First-principles data

Crystal	Symmetry	System	Method	Remark	Result	measured
S5 Se1 W3	-	nanosheet, uniaxially strained by +2.25% along a shortest lattice vector, transverse dimensions unchanged	HSE06@PBE	doubtful	electron affinity 3.56 eV	-
Al1 Ga2 N3	P3m1, No. 156	+3% uniaxial strain parallel to [11-20]	GW (G0W0 from PBEsol)	-	calculated smallest direct gap 3.602 eV	Al1 Ga2 N3 (alloy, P63mc): band gap = 4.09 eV (film, photoluminescence peak)
Hf1 O8 Si2 Sn1	Imm2, No. 44	(001)-plane biaxial strain: +0.8%	PET-OMAD-S (machine-learned potential)	-	energy relative to the unstrained cell 1.362 meV/atom; mean in-plane stress, positive in tension 2.664 GPa	-
Al3 N1 P2	-	nanosheet	RPBE	-	calculated smallest direct gap 1.824 eV	-
Al3 As1 P1 Sb1	Imm2, No. 44	-	PET-OMat-S (machine-learned potential)	-	volume 24.6 Å³ per atom	-
cubic perovskite SrHfO₃	-	-	SevenNet-l3i5 (machine-learned potential)	-	energy of formation -3.37 eV per atom	SrHfO3 (Pnma): formation enthalpy = -1784 kJ/mol, or -3.697 eV/atom (298 K, Kubaschewski's thermochemical tables)
ferroelectric LiTaO3	R3c	started as Cc	MACE-MPA-0 (machine-learned potential)	-	energy of formation -2.88 eV per atom	formation enthalpy = -1419.2 kJ/mol (hexagonal, 298 K)
Cu3 Ni1	I4/mmm, No. 139	-	DFT-PBE	-	volume 11.6 Å³ per atom	-
Ruddlesden–Popper Sr3Ti2O7	I4/mmm	+2% biaxial strain in the (001) plane	DFT-PBE	-	mean electron mass 0.65 electron masses	-
InTe3	R3m	-	AM05	-	volume 30.3 Å³ per atom	-
Ru3Co2Al5	P2/m	+0.5% uniaxial strain along [100]	PW91	-	density of states within about 0.2 eV of the Fermi level 0.628 states/eV per atom	-
Ge1 Hf1 Pt1	F-43m, No. 216	with the lattice vectors of TiPtGe	GW (G0W0 from PBE)	-	calculated smallest direct gap 2.875 eV	-
Mn1 O4 Ru1	Cmmm, No. 65	-	DFT-PBE	doubtful	volume 10.1 Å³ per atom	-
La1 Na1 O6 Zr2	Fm-3m, No. 225	-	MACE-MPA-0+D3(BJ) (machine-learned potential)	-	energy relative to the Amm2 structure 104.8 meV/atom	-
Ag1 Li1 Mg2	Fm-3m, No. 225	-	DFT-PBEsol	-	volume 17.9 Å³ per atom	-
As1 W1	I4₁md, No. 109	-	DFT-PBE	-	volume 16.8 Å³ per atom	-
SrAuSi3	I4mm	-	WC	-	density of states within about 0.2 eV of the Fermi level 0.256 states/eV per atom	-
Ge1 O5 Sr1 Ti1	P2₁/c, No. 14	(001)-plane biaxial strain: +1.2%	DFT-PBEsol	-	lattice constant a 6.871 Å; lattice constant b 9.157 Å; lattice constant c 7.213 Å; density 4.634 g/cm³; mean distance to the nearest neighbour 1.865 Å; shortest distance from Sr to its first shell of neighbours 2.458 Å	Ge1 O5 Sr1 Ti1 (P21/c): a = 6.785 Å (298 K, powder X-ray diffraction, on the paper's own axes)
ordered Mg₀.₂₅Cd₀.₅Zn₀.₂₅S	P3m1, No. 156	+1% uniaxial strain parallel to [1-100]	DFT (r2SCAN)	-	volume 23.3 Å³ per atom	-
Br2 H2 K2 Zn1	P4/mmm, No. 123	-	PBE+D3(BJ)	-	volume 22.8 Å³ per atom	-
Fe1 Pt1 V6	Pm-3, No. 200	-	DFT-PBEsol	-	energy of formation -0.34 eV per atom	-
GaAlAsSb	P3m1	-1.6% biaxial strain in the (0001) plane	DFT-PBE	-	volume 26.0 Å³ per atom	-
ordered Mg₀.₅Zn₀.₅O	P3m1, No. 156	-	DFT-PBEsol	-	lowest optical phonon at the zone centre (negative if imaginary) 130.8 cm⁻¹; mean electronic relative permittivity 3.809; long-wavelength refractive index (mean over directions) 1.952	-
C2 Ga1 V1	R3m, No. 160	with the lattice vectors of AlVC₂	LAK	-	calculated smallest direct gap 1.689 eV	-
C3 Ge1 Si3 Sn1	Pm, No. 6	-	TPSS	-	density of states within about 0.4 eV of the Fermi level 0.082 states/eV per atom	-
ordered Si₀.₅Sn₀.₅	Pmma, No. 51	(001)-plane biaxial strain: -1.5%	DFT-PBE	without LO-TO splitting	top optical phonon 400 cm⁻¹	-
F2 Sr1	P4₂/mnm, No. 136	-	DFT-PBE	-	energy relative to the fluorite structure 85.28 meV/atom	-
As1 F1 Hg2	R-3m, No. 166	under 10 GPa pressure	DFT (LDA)	-	density of states within about 0.2 eV of the Fermi level 0.270 states/eV per atom; mean Fermi velocity 6.538 10⁵ m/s	-
ordered Cd₀.₂₅Hg₀.₇₅Te	P-43m, No. 215	-	AM05	-	volume 35.0 Å³ per atom	-
Fe1 K1 Se2	C2/c, No. 15	(001)-plane biaxial strain: +2%	PBEsol+U	-	net moment 0.00 μB per atom	-
Ge1 Si2	I-4m2, No. 119	-	GFN1-xTB (tight binding)	-	volume 22.7 Å³ per atom	-
4H-Ag	P63/mmc	-	GFN1-xTB (tight binding)	-	volume 18.9 Å³ per atom	volume = 18.04 Å³/atom (diffraction)